Calculated properties

r2SCAN meta-GGA predicts that MgMn3As2 (P4/nmm) has a volume of 17 Å³/atom.
r2SCAN meta-GGA predicts that K2RhO3 (Cmcm, #63) (remark: the magnetic order is undecided) has a largest atomic moment of 0.44 μB, a magnetisation of 0.12 T, a size of the spin polarisation at Fermi level of 100 % and a lead of parallel spins over the best other order of 3 meV per magnetic atom.
r2SCAN meta-GGA gives lutetium orthotantalate (P2_12_12_1, #19) (no spin) a formation energy of -3.4 eV/atom.
r2SCAN meta-GGA predicts that HfCuGe2 (P4/nmm, #129) has a density of 9.99 g/cm³, an energy above competing phases of -3 meV/atom and a states at Fermi level of 0.38 per eV per atom.
DFT (PBE) gives Cs2SrMgBi2 (Pccm) a calculated band gap of 0.6 eV.
r2SCAN meta-GGA predicts that RaCoCrO4 (Cc, #9) has a magnetic moment of 0.1 μB/atom.
r2SCAN meta-GGA predicts that Tb3Ga (I-42m, #121) (no spin) has a volume of 28 Å³/atom.
r2SCAN meta-GGA predicts that Rb3NiS3 (C2/m, #12) has a volume of 31 Å³/atom.
PBEsol+DMFT at 600 K with a fixed double counting gives Cs2Ti3Te6 (P-31m) (double counting: fixed, kelvin: 600) a magnetic ions' share of the states at the poorer edge of the gap by DMFT, taken as 0 if there is no gap or a wide band sets it of 0.0 %.
Experiment gives TeO2 (P41212) a formation enthalpy of -77.3 kcal/mol (298 K). r2SCAN meta-GGA gives γ-tellurium(IV) oxide a formation energy of -1.1 eV/atom.
r2SCAN+rVV10 gives Na2MgSiS4 (I-4) a volume of 23 Å³/atom.
r2SCAN meta-GGA gives wurtzite-derived Zn3MoN4 a density of 5.97 g/cm³, an energy above competing phases of -128 meV/atom and a cohesive energy of 4.01 eV/atom.
DFT (PBE) predicts that RbTlO2 (R-3m) has a magnetic moment of 0.0 μB/atom.
r2SCAN+rVV10 gives GdBrF2 (R-3m) a volume of 18 Å³/atom.
When RbIO3 (R3m) is measured, the optical gap is 4.0 eV (at an unstated temperature). HSE06 hybrid DFT gives rubidium iodate (R3m, #160) a calculated band gap of 3.8 eV.
r2SCAN+rVV10 predicts that Mn2FeCl7 (P-1, #2) (remark: the magnetic order is undecided) has a magnetic moment of 0.0 μB/atom.
Measurements on LiIn (Fd-3m) find a volume of 19.53 Å³/atom (diffraction). r2SCAN meta-GGA gives B32 LiIn a volume of 20 Å³/atom.
In the lab, PdGa (P213) shows a formation enthalpy of -143.2 kJ/mol (powder, direct synthesis calorimetry). r2SCAN meta-GGA predicts that PdGa (Pm-3m, #221) has a formation energy of -0.6 eV/atom.
r2SCAN meta-GGA predicts that Cu2ZrF10 (P-6m2) has a volume of 13 Å³/atom.
r2SCAN meta-GGA predicts that ZrTlB (P-6m2, #187) has a formation energy of -0.5 eV/atom.
r2SCAN meta-GGA gives LaIr2Ge2 (P4/nmm) a density of 11.87 g/cm³, an energy above competing phases of -62 meV/atom, a cohesive energy of 6.06 eV/atom and a states at Fermi level of 0.52 per eV per atom.
r2SCAN+U predicts that Mn2MoO4 (P4122) has a magnetic moment of 0.3 μB/atom.
DFT (PBE) gives TiCuAl (Cmcm, #63) a formation energy of -0.3 eV/atom.
r2SCAN+U predicts that KNaNi2F6 (Fm-3m) has a formation energy of -2.6 eV/atom.